Simulation summary

When Li2BiNbS6 (R-3, no. 148) is calculated with DFT-PBEsol, the theoretical density is 4.114 g/cm³, the average nearest-neighbor distance ⟨d_NN⟩ is 2.449 angstrom, the cell length a is 6.297 angstrom, the cell parameter along the c axis is 17.92 angstrom and the avg. NN distance at the Bi site (6 neighbors) is 2.689 angstrom.
When ScBiTi2O6 (R3) is calculated with DFT-PBE, the theoretical density is 6.088 g/cm³, the average nearest-neighbor distance ⟨d_NN⟩ is 2.067 angstrom, the cell length a is 5.440 angstrom, the cell parameter along the c axis is 14.23 angstrom and the avg. NN distance at the Ti site (3 neighbors) is 2.019 angstrom.
Experimentally, PtMn3 (Pm-3m) has a = 3.834 Å (γ', ordered Cu3Au type). When PtMn3 (Pm-3m, no. 221) is calculated with DFT-PBE, the theoretical density is 12.38 g/cm³, the average nearest-neighbor distance ⟨d_NN⟩ is 2.575 angstrom, the cell length a is 3.641 angstrom and the avg. NN distance at the Mn site (12 neighbors) is 2.575 angstrom.
We ran DFT (LDA) on Ta2WCN2 (Amm2) and found that its theoretical density is 14.72 g/cm³, its average nearest-neighbor distance ⟨d_NN⟩ is 2.043 angstrom, its cell length a is 2.860 angstrom, its length of lattice vector b is 9.048 angstrom, its cell parameter along the c axis is 5.107 angstrom and its avg. NN distance at the W site (3 neighbors) is 1.992 angstrom.
In the lab, unstrained ZrZn2 (cubic, Fd-3m) shows a density of 7.16 g/cm³. We ran DFT-PBEsol on C15 ZrZn2 (-2% uniaxial deformation along [001]) and found that its theoretical density is 7.751 g/cm³, its average nearest-neighbor distance ⟨d_NN⟩ is 2.690 angstrom, its shortest Zr–neighbor distance in the first coordination shell is 2.967 angstrom and its longest Zr bond length in the first coordination shell is 3.138 angstrom.
When ordered ScGaPSb0.5As0.5 (Pmm2, no. 25) is calculated with DFT-PBE, the theoretical density is 3.835 g/cm³, the average nearest-neighbor distance ⟨d_NN⟩ is 2.510 angstrom, the cell length a is 4.042 angstrom, the length of lattice vector b is 4.242 angstrom, the cell parameter along the c axis is 12.32 angstrom and the avg. NN distance at the Sc site (4 neighbors) is 2.656 angstrom.
When BaAl2SnO6 (P4/mmm, no. 123) is calculated with DFT-PBEsol, the theoretical density is 6.322 g/cm³, the average nearest-neighbor distance ⟨d_NN⟩ is 2.009 angstrom, the cell length a is 3.799 angstrom, the cell parameter along the c axis is 7.387 angstrom and the avg. NN distance at the Sn site (12 neighbors) is 2.560 angstrom.
We ran DFT-r2SCAN on ordered Ba0.5Ca0.5SnO3 (P4/mmm, no. 123) and found that its theoretical density is 6.277 g/cm³, its average nearest-neighbor distance ⟨d_NN⟩ is 2.191 angstrom, its cell length a is 4.074 angstrom, its cell parameter along the c axis is 8.140 angstrom and its avg. NN distance at the Ca site (12 neighbors) is 2.837 angstrom.
We ran DFT-PBEsol on BeCdZnSe3 (P3m1, no. 156) and found that its theoretical density is 5.249 g/cm³, its average nearest-neighbor distance ⟨d_NN⟩ is 2.364 angstrom, its cell length a is 3.956 angstrom, its cell parameter along the c axis is 9.892 angstrom and its avg. NN distance at the Be site (4 neighbors) is 2.328 angstrom.
When Sc6InN7 (C2/m) is calculated with DFT-PBEsol, the theoretical density is 5.045 g/cm³, the average nearest-neighbor distance ⟨d_NN⟩ is 2.214 angstrom, the cell length a is 13.86 angstrom, the length of lattice vector b is 3.183 angstrom, the cell parameter along the c axis is 7.774 angstrom and the lattice angle β of the conventional cell is 112.1 degrees.
When CdSb2 (Pna21, no. 33) is calculated with DFT-PBEsol, the theoretical density is 5.633 g/cm³, the average nearest-neighbor distance ⟨d_NN⟩ is 2.791 angstrom, the cell length a is 11.11 angstrom, the length of lattice vector b is 6.162 angstrom, the cell parameter along the c axis is 6.129 angstrom and the avg. NN distance at the Sb site (2 neighbors) is 2.795 angstrom.
When PtTe2 (P-3m1) is measured, the density is 10.16 g/cm³ (moncheite) and a = 4.01, c = 5.201 Å (CdI2 type). We ran rev-vdW-DF2 on PtTe2 (P-3m1) and found that its theoretical density is 9.933 g/cm³, its average nearest-neighbor distance ⟨d_NN⟩ is 2.721 angstrom, its cell length a is 4.071 angstrom, its cell parameter along the c axis is 5.244 angstrom and its avg. NN distance at the Pt site (6 neighbors) is 2.721 angstrom.
Experiment gives WN (P-6m2) a density of 15940 kg/m³, or 15.94 g/cm³ (hexagonal) and a = 2.893, c = 2.826 Å (simple hexagonal, 298 K). When delta-WN is calculated with DFT-PBEsol, the theoretical density is 16.26 g/cm³, the average nearest-neighbor distance ⟨d_NN⟩ is 2.185 angstrom, the cell length a is 2.845 angstrom, the cell parameter along the c axis is 2.882 angstrom and the shortest distance between tungsten and a neighbouring atom is 2.185 angstrom.
In the lab, NaBiO3 (R-3) shows a density of 6.5 g/cm³ (given as relative density). We ran DFT (LDA) on NaBiO3 (R3c, no. 161) and found that its theoretical density is 7.237 g/cm³, its average nearest-neighbor distance ⟨d_NN⟩ is 2.116 angstrom and its cell length a is 5.621 angstrom.
Experiment gives unstrained MgAl2O4 (Fd-3m) a density of 3.6 g/cm³. We ran DFT-PBEsol on normal spinel MgAl2O4 (-0.5% biaxial strain parallel to (001)) and found that its theoretical density is 3.564 g/cm³, its average nearest-neighbor distance ⟨d_NN⟩ is 1.921 angstrom, its shortest Al–neighbor distance in the first coordination shell is 1.918 angstrom, its longest Al bond length in the first coordination shell is 1.927 angstrom and its out-of-plane strain ε_⊥ for the (001) orientation is 0.572 %.
We ran DFT-PBEsol on Mn3Co3Al2 (P-4m2) and found that its theoretical density is 7.157 g/cm³, its average nearest-neighbor distance ⟨d_NN⟩ is 2.476 angstrom, its cell length a is 3.501 angstrom, its cell parameter along the c axis is 7.489 angstrom and its avg. NN distance at the Al site (12 neighbors) is 2.534 angstrom.
When ordered NiS0.5Se0.5 (P3m1, no. 156) is calculated with DFT-PBEsol, the theoretical density is 5.710 g/cm³, the average nearest-neighbor distance ⟨d_NN⟩ is 2.175 angstrom, the cell length a is 3.627 angstrom, the cell parameter along the c axis is 5.831 angstrom and the avg. NN distance at the Ni site (4 neighbors) is 2.221 angstrom.
In experiments on LiNbO3 (R3c), the density is 4.64 g/cm³ (298 K). When LiNbO3 (Pna21) is calculated with DFT-PBEsol, the theoretical density is 4.671 g/cm³, the average nearest-neighbor distance ⟨d_NN⟩ is 1.914 angstrom, the cell length a is 5.380 angstrom, the length of lattice vector b is 5.139 angstrom, the cell parameter along the c axis is 7.604 angstrom and the shortest distance between niobium and a neighbouring atom is 1.866 angstrom.
As measured, unstrained LiCl (Fm-3m) has a density of 2.075 g/cm³ (298 K). We ran DFT-r2SCAN on rock-salt LiCl (-1% biaxial strain parallel to (001)) and found that its theoretical density is 2.168 g/cm³.
We ran DFT-PBE on ZrCu2Au (Fm-3m, no. 225) and found that its theoretical density is 10.96 g/cm³, its average nearest-neighbor distance ⟨d_NN⟩ is 2.734 angstrom, its cell length a is 6.313 angstrom and its avg. NN distance at the Au site (8 neighbors) is 2.734 angstrom.
Measurements on HfSiO4 (hafnon, I41/amd) find a density of 6.97 g/cm³ (calculated from X-ray cell, synthetic). We ran DFT (LDA) on HfSiO4 (Cmmm, no. 65) and found that its theoretical density is 7.555 g/cm³, its average nearest-neighbor distance ⟨d_NN⟩ is 1.836 angstrom, its cell length a is 6.294 angstrom, its length of lattice vector b is 6.456 angstrom, its cell parameter along the c axis is 2.927 angstrom and its avg. NN distance at the Si site (6 neighbors) is 1.828 angstrom.
We ran PBE+D3(BJ) on SbPS4 (P3m1, no. 156) and found that its theoretical density is 3.848 g/cm³, its average nearest-neighbor distance ⟨d_NN⟩ is 2.489 angstrom, its cell length a is 3.464 angstrom, its cell parameter along the c axis is 11.67 angstrom and its avg. NN distance at the P site (6 neighbors) is 2.390 angstrom.
We ran DFT-PBEsol on AgLiS (Pnma) and found that its theoretical density is 4.461 g/cm³, its average nearest-neighbor distance ⟨d_NN⟩ is 2.386 angstrom, its cell length a is 7.387 angstrom, its length of lattice vector b is 4.575 angstrom, its cell parameter along the c axis is 6.470 angstrom and its avg. NN distance at the Li site (3 neighbors) is 2.428 angstrom.
Measurements on ZnIn2S4 (Fd-3m) find a density of 4.74 g/cm³ (spinel, prepared at 40 kbar and 670 K, quenched) and a = 10.622 Å. We ran DFT-PBEsol on cubic ZnIn2S4 (Fd-3m, no. 227) and found that its theoretical density is 4.744 g/cm³, its average nearest-neighbor distance ⟨d_NN⟩ is 2.431 angstrom, its cell length a is 10.58 angstrom and its avg. NN distance at the Zn site (4 neighbors) is 2.362 angstrom.